First-principles data

ScZnAlO4 (R3m) by PBE (remark: doubtful: it includes the strain energy of another functional's geometry) → formation energy -2.77 eV/atom
AlBN2, film with its surfaces parallel to the (11-20) planes, about 7 Å thick, with As for the outermost N by PBE+D3(BJ) → ionization energy 5.23 eV
RbHg4As3 (P4/mmm), Se-for-As substitution (SeAs) (1-fold site), 16.7% Se by r2SCAN → density of states within about 0.4 eV of the Fermi level 0.305 states/eV per atom
Mg2CaSn2S5 (I4/mmm), (100) slab, 6.0 Å film by PW91 → calculated band gap 0.00 eV
ScCu2N2Cl (P-6m2) by PBEsol (remark: without LO-TO splitting) → highest zone-center phonon frequency 409 cm-1
rock-salt titanium mononitride, (001) slab, 17.0 Å film by AM05 → density of states within about 0.2 eV of the Fermi level 0.418 states/eV per atom
ordered Mg0.4Hg0.6S0.2Te0.8 (Cm), neutral missing Mg atom (VMg) (next to 4 Te), 30-atom cell by r2SCAN → calculated widest gap near the Fermi level 0.635 eV, calculated gap between filled and empty levels 0.000 eV
ordered Ga0.25Al0.75N (P3m1), (11-20) slab, 6.3 Å film by HSE06@PBE → calculated smallest direct gap 3.679 eV; vs expt.: Ga0.25Al0.75N (alloy, wurtzite, P63mc): band gap 5.25 eV (film, 300 K, deep-UV photoluminescence)
ordered Sn0.2Si0.8C (I-4m2) by PBE → lattice constant a 3.188 Å, lattice constant c 22.70 Å
zirconium ruthenium phosphide (ZrRuP) (Pnma), As-for-P substitution (AsP), 25% As by PBEsol → density of states within about 0.4 eV of the Fermi level 0.558 states/eV per atom
ordered In0.5Al0.5N (I-42d), (110) slab, 5.0 Å film by PBEsol → calculated smallest direct gap 0.774 eV; vs expt.: In0.5Al0.5N (alloy, wurtzite, P63mc): optical gap 2.56 eV (film, sputtered on sapphire, degenerate n-type 10^20-10^21 cm-3, Burstein-Moss shifted)
AlB2-type ThAl2, (11-20) slab, 6.6 Å film by BLYP (remark: doubtful: it includes the strain energy of another functional's geometry) → surface energy 1.06 J/m2
ordered Sn0.25Ge0.625Si0.125 (I-4), P-for-Si substitution (PSi), 1 in 4 by PBEsol (remark: doubtful) → substitution energy 0.30 eV
PtNiSi2 (Pmn2_1), (100) slab, 7.0 Å film by PBEsol → surface energy 1.88 J/m2
CdZn2O3 (P3m1), (11-20) surface, 5.1 Å film by MACE-MPA-0 (machine-learned potential) → surface energy 0.76 J/m2
europium difluoride (EuF2) (Fm-3m) by PBEsol → density of states within about 0.4 eV of the Fermi level 0.362 states/eV per atom, spin polarisation near the Fermi level 92.06 %, largest spin moment on one atom 6.663 μB
zinc-blende Sn0.5Ge0.5 by SCAN → density of states within about 0.4 eV of the Fermi level 0.053 states/eV per atom
CsScMoWO8 (P3m1) by r2SCAN → formation energy -2.65 eV/atom
Zr3O (P6_322) by PBEsol → calculated band gap 0.00 eV
TiWGe2Si2 (F222) by PBEsol → bulk modulus 169 GPa
Heusler TiFe2Sn (Fm-3m) by PBEsol → formation energy -0.35 eV/atom
ordered In0.5Ga0.5As (P3m1), Ge-for-Ga substitution (GeGa), under -1.5% of biaxial strain in the (0001) plane, 1 in 9 by PBE (remark: doubtful) → substitution energy 1.10 eV
rosiaite-type calcium metaantimonate, (11-20) slab, 5.3 Å film by HSE06 → calculated smallest direct gap 3.966 eV
ScTiN2 (R-3m) by PBEsol → lattice constant a 3.047 Å, lattice constant c 15.05 Å
PdNiGe2 (Pmn2_1), (100) slab, 3.5 Å film by PBEsol → mean distance to the nearest neighbour 2.442 Å, distance between the film's outermost nuclei 2.696 Å, shortest distance between two atoms 2.442 Å
Ga3NAs2 (Imm2), (100) slab, 3.7 Å film by MACE-MPA-0 (machine-learned potential) → surface energy 0.37 J/m2
hcp Co (P63/mmc), (0001) surface, 17.8 Å film by PBE+D2 (remark: doubtful: it includes the strain energy of another functional's geometry) → surface energy 3.01 J/m2; vs expt.: Co (β (HCP), P63/mmc): mean surface energy 2.1 J/m²
LuF3 (P-3m1) by HSE06@PBE → calculated band gap 10.03 eV
HfTiN (Cmmm) by PBE (remark: doubtful: it includes the strain energy of another functional's geometry) → formation energy -1.31 eV/atom
Ga2Al3PAs4 (I-4m2), (100) surface, 6.0 Å film by PET-MAD-S 1.6 (machine-learned potential) → surface energy 0.86 J/m2
Al2CS (R3m), (11-20) slab, 3.5 Å film by HSE06@PBE → calculated band gap 2.71 eV
CdSn5O6 (Pmm2), N-for-O substitution (NO) (site 2 of 4), 16.7% N by PBE+D3(BJ) (remark: doubtful: the average over energy may be far from the value at the Fermi level itself, and can even change the other way) → density of states within about 0.4 eV of the Fermi level 0.156 states/eV per atom